Simulation summary

Formula	Symmetry	Method	Remark	Result	lab value
TlCd2MnBr8	P-1	r2SCAN+U+rVV10	-	magnetisation μ_0M 0.13 T	-
Sc2TeO6	P42/mnm	r²SCAN	-	formation energy from the elements -2.69 eV per atom	-
Li4GaIrO6	C2	r²SCAN	-	m_e* 1.70 m₀	-
Rb3Ag2CaCl9	P-3m1	r2SCAN+rVV10	-	formation energy from the elements -1.74 eV per atom	-
CeIrSiH	P4/nmm	HSE06	-	magnitude of the largest Ce magnetic moment within atomic spheres 0.94 μB	-
Y2VRu5Si2	P4/mbm	r²SCAN	-	real part of the relative permittivity at 633 nm 11; imaginary part of the relative permittivity at 633 nm 27	-
Dy2MoO6	C2/c	r²SCAN	-	c-axis hole mass m_h,c 0.78 m₀	-
KPd2O3	R-3m	r²SCAN	-	average net Bader charge per K atom 0.87 e; average net Bader charge per Pd atom 0.98 e; average net Bader charge per O atom -0.94 e	-
La2Cu3Sn	Fmmm	r²SCAN	-	unscreened plasma frequency 2.73 eV; v_F,rms 3.10 ×10⁵ m/s; resistivity–mean free path product (ρλ) 23.4 ×10⁻¹⁶ Ω m²; minimum plasma frequency 2.32 eV; plasma frequency along the direction where it is highest 3.16 eV; resistivity × MFP along the best axis 20.1 ×10⁻¹⁶ Ω m²	-
CsZnMoF6	Imma	r2SCAN+U	-	E_hull 0.0 meV/atom; theoretical density 4.46 g cm⁻³	-
Y2NiZn2	C2/m	r²SCAN	-	unscreened plasma energy of the conduction electrons 3.49 eV; lowest of the three principal unscreened plasma energies 2.63 eV; lowest plasmon frequency 13.26 eV; LSPR quality factor −ε′/ε″ (λ = 633 nm) 0.51; solar absorptance at zero transmittance 37 %; T_lum (film thickness 10 nm) 33 %	-
Mg2AlTaN4	Pmn2_1	r²SCAN	-	average net Bader charge per Mg atom 1.70 e; average net Bader charge per Al atom 2.48 e; average net Bader charge per Ta atom 2.49 e; average net Bader charge per N atom -2.10 e	-
CrPt12Al3	P4/mmm	r²SCAN	-	average QTAIM atomic volume of Cr 9.5 Å³; average QTAIM atomic volume of Pt 17.6 Å³; average QTAIM atomic volume of Al 5.1 Å³	-
RbTaN2	I-42d	r²SCAN	-	calculated VBM–CBM gap 2.81 eV	RbTaN2 (Pbca): band gap 2.5 eV (powder, diffuse reflectance)
YRu2RhGa4	R-3m	r²SCAN	-	principal EFG component V_zz at the Y site -1.24 ×10²¹ V/m²; EFG asymmetry parameter η at the Y site 0.00; principal EFG component V_zz at the Rh site -1.99 ×10²¹ V/m²; EFG asymmetry parameter η at the Rh site 0.00	-
SrAgAs	P6_3/mmc	r²SCAN	-	modulus of rigidity 35.0 GPa; Young's modulus 86.8 GPa; Poisson's ratio ν 0.24; theoretical density 6.01 g cm⁻³; K 52.0 GPa; universal anisotropy index A^U 0.38	-
La4Ni3Sb8	P-4m2	r2SCAN+rVV10	-	interband contribution to ε_2 at 3 eV 10; interband contribution to ε_2 at 5 eV 9.1	-
Pd2PtAu	R-3m	r²SCAN	metallic, and in good metals electrons carry most of the heat	bulk-to-shear modulus ratio 3.88; longitudinal sound velocity 4.01 km s⁻¹; sound velocity v_T (shear mode) 1.76 km s⁻¹; mean acoustic wave velocity 1.98 km s⁻¹; Θ_D 236 K; glass limit of κ_lat 0.67 W/mK	-
AuPu(PO4)2	C2/m	r²SCAN	-	volume 17.3 A^3/atom	-
La2NiRh2Si3	Amm2	r²SCAN	-	elastic stiffness C44 68.5 GPa; elastic stiffness C55 54.9 GPa; elastic stiffness C66 89.6 GPa	-
Ag2RuO4	Pnma	r2SCAN shifted to the HSE06 gap	-	calculated E_onset − E_g 0.02 eV; threshold energy for direct absorption of 10 per micrometer 1.96 eV; direct contribution to the absorption coefficient at 589 nm 8.4 per μm; limiting efficiency of a 0.5-micrometre-thick solar cell based on the direct absorption spectrum 27.1 %	-
CaYbAt4	P2/m	r2SCAN+rVV10	-	volume 42.6 A^3/atom	-
Y2HfZrP4	P2/m	r²SCAN	-	dip position in the reflection spectrum 710 nm; R at the reflectance dip 28 %	-
Ti2V4Ge3C3	C2/c	r²SCAN	-	average net Bader charge per Ti atom 1.53 e; average net Bader charge per V atom 1.27 e; average net Bader charge per Ge atom -0.87 e; average net Bader charge per C atom -1.85 e	-